- InAlPSb (space group Pmm2), -1% biaxial strain in the (001) plane: DFT-PBE (remark: without LO-TO splitting) highest Γ-point phonon frequency 358 cm⁻¹
- CTi3O8 (space group No. 160): DFT-PBEsol cell volume per atom 20 Å^3/atom
- cadmium zinc sulfide (Cd6ZnS7) (space group No. 119), under biaxial strain of -1% in the (110) plane: Stillinger-Weber (force field) E(ε) − E(0) 1.800 meV atom⁻¹, mean in-plane normal stress in the tension-positive convention -1.223 GPa
- Cu3TeS3Cl (space group R3m), +1% biaxial strain in the (11-20) plane, other dimensions held: HSEsol calculated bandgap energy 1.6 eV
- Cu2O (space group Pn-3m), -3% uniaxial strain along [111]: GW (G0W0@PBE) (remark: doubtful: the result may have an error that comes from the set-up or the analysis) calculated bandgap energy 1.0 eV; vs observed: unstrained Cu2O (Pn-3m): band gap 2.1 eV (direct)
- intermetallic Fe3CoNi3 (space group No. 8): DFT (LDA) DOS near EF (about ±0.2 eV) 1.085 states/eV per atom, DOS spin polarization near EF -46.56 %, largest local spin magnetic moment μ_spin 2.446 μB
- ZrGeSi2O8 (space group No. 1): rigid-ion Morse (force field) bulk modulus B 8 GPa
- ordered SnS1.25Se0.75 (space group No. 8), uniaxial [010] strain of +3%: PBE+D3(BJ) calculated smallest direct gap 0.655 eV; vs observed: unstrained SnS1.25Se0.75 (alloy, P-3m1): optical gap 1.71 eV (300 K, piezoreflectance)
- ordered SnS0.5Se0.5, two-dimensional structure: DFT-PBEsol calculated smallest direct gap 0.921 eV
- Bi2FeAlO6 (space group P4/mmm): DFT-PBEsol (remark: doubtful) magnetic moment per atom 0.2 Bohr magnetons per atom
- vanadium selenide (VSe2), two-dimensional structure, +1% uniaxial strain along the shortest lattice vector, other dimensions fixed: optB88-vdW (remark: not the ground state) work function φ 5.2 eV
- gallium chloride (GaCl2) (space group No. 52): DFT (r2SCAN) calculated bandgap energy 3.9 eV
- SnZnSeTe (space group P4/mmm): PET-MAD-S 1.6 (machine-learned potential) formation enthalpy -0.3 eV atom⁻¹
- yttrium scandium oxide (YSc3O6) (space group No. 146), under biaxial strain of +1.5% in the (11-20) plane: DFT-PBE cell volume per atom 13 Å^3/atom
- Be2ZnF6 (space group C222), +2.4% biaxial strain in the (001) plane, other dimensions held: DFT (r2SCAN) CBM effective mass 0.79 m_0
- SrHf5 (space group P2/m): DFT-PBEsol cell volume per atom 24 Å^3/atom
- tin fluoride (SnF2) (space group No. 92), under biaxial strain of +2% in the (110) plane: DFT-PBE cell volume per atom 21 Å^3/atom; vs observed: unstrained SnF2 (P212121): volume 18.11 Å³/atom (diffraction)
- Sn5S2Se3 (space group R-3m): DFT-PBEsol cell volume per atom 26 Å^3/atom
- LiLaBi2 (space group P4/nmm), +1.5% uniaxial strain along [110]: DFT (r2SCAN) average Poisson strain -0.598 %
- Ti2VS4Se2 (space group No. 156): DFT (LDA) magnetic moment per atom 0.1 Bohr magnetons per atom
- GeC (space group P3m1), -1.5% biaxial strain in the (0001) plane: PBEsol+D3(BJ) CBM effective mass 0.74 m_0
- RhCd2 (space group P4/mmm), +1.6% biaxial strain in the (001) plane: WC calculated bandgap energy 0.0 eV
- calcium lanthanum ruthenium oxide (CaLaRu2O6) (space group No. 225): MACE-MPA-0 (machine-learned potential) cell volume per atom 12 Å^3/atom
- Li2CO3 (space group No. 12): DFT-PBEsol unit cell dimension a 8.466 angstrom, unit cell dimension b 4.872 angstrom, c-axis lattice parameter 5.306 angstrom, ρ_calc 2.306 g cm⁻³, nearest-neighbor distance averaged over all atoms 1.545 angstrom, angle β between the conventional lattice vectors a and c 103.5 °; vs observed: Li2CO3 (monoclinic, C2/c): density 2.11 g/cm³ (298 K)
- ordered Hf0.5Zr0.25Ti0.25O2 (space group No. 25): DFT-PBE CBM effective mass 1.37 m_0
- CuPt-ordered GaAs0.5Sb0.5, uniaxial [0001] strain of -3%: DFT-PBEsol (remark: doubtful: the gap is so narrow that the bands may be crossed or inverted) calculated smallest direct gap 0.077 eV; vs observed: unstrained GaAs0.5Sb0.5 (alloy, F-43m): band gap 0.81 eV
- ordered Ga0.5Al0.5P (space group No. 156), ordered P3m1 structure with 25% unlike-atom pairs: PBE+D3(BJ) (remark: doubtful: it includes the strain energy of another functional's geometry) formation enthalpy -0.5 eV atom⁻¹
- sodium bismuth fluoride (NaBiF6) (space group No. 225): DFT-PBEsol (remark: doubtful) hole eff. mass (directional harmonic avg.) 5.040 m_0
- ZnIn2SiO6 (space group R-3), +3% biaxial strain in the (0001) plane: DFT-PBEsol E(ε) − E(0) 23.54 meV atom⁻¹, mean in-plane normal stress in the tension-positive convention 11.44 GPa
- V3O4 (space group Fd-3m), -2.4% biaxial strain in the (001) plane: DFT-PBEsol magnetic moment per atom 0.9 Bohr magnetons per atom
- intermetallic WTa2 (space group No. 139), lattice fixed to that of WMo2: DFT-PBEsol nearest-neighbor distance averaged over all atoms 2.697 angstrom, ⟨dNN⟩ (Ta site, 8-fold coordination) 2.730 angstrom
- ordered SnS1.75Se0.25 (space group No. 156), uniaxial [0001] strain of +1.5%: PBE+D3(BJ) cell volume per atom 23 Å^3/atom